First-principles data

- Te2Se (R3m), under biaxial strain of -1.2% in the (0001) plane: r2SCAN+rVV10 volume 30.6 Å³/atom
- MnV3 (P4/mmm): LDA volume 11.8 Å³/atom
- Sb4Se3 (R-3m), pressurized to 3 GPa: LDA volume 25.3 Å³/atom
- AuSrSb (P-6m2), -0.8% [11-20] uniaxial strain: GGA-PBEsol volume 27.3 Å³/atom; vs experiment: unstrained AuSrSb (P63/mmc): volume = 27.40 Å³/atom (diffraction)
- Ag2LaSrSb2 (P-3m1): r²SCAN volume 27.9 Å³/atom
- CuAu-ordered GaAlAs2 (P-4m2), at 3 GPa: GFN1-xTB (tight binding) volume 21.8 Å³/atom
- Ta2FeCoPd4 (Cmmm): GGA-PBEsol volume 14.1 Å³/atom
- rutile GeO2 (P42/mnm), +1.6% uniaxial strain along [110]: rigid-ion Morse (force field) volume 9.5 Å³/atom; vs experiment: unstrained GeO2 (P42/mnm): volume = 9.26 Å³/atom (diffraction)
- ZnSrNaAs (Imm2): r²SCAN volume 25.1 Å³/atom
- SiSbSe3 (R-3): rVV10 volume 27.2 Å³/atom
- Sn3Cd5Se8 (R-3m), under biaxial strain of +3% in the (0001) plane: GGA-PBEsol volume 24.4 Å³/atom
- Ga2Au3 (P-3m1): HSE volume 18.8 Å³/atom
- AlAgZr (P-6m2): r²SCAN volume 18.6 Å³/atom
- ordered Sn0.5Ge0.5 (P-3m1), pressurized to 2 GPa: vdW-DF3-opt1 volume 27.4 Å³/atom
- In (R-3m): vdW-DF-C09 volume 26.3 Å³/atom; vs experiment: In (I4/mmm): volume = 26.14 Å³/atom (diffraction)
- AuGeSiP3 (Cm): GGA-PBEsol volume 19.7 Å³/atom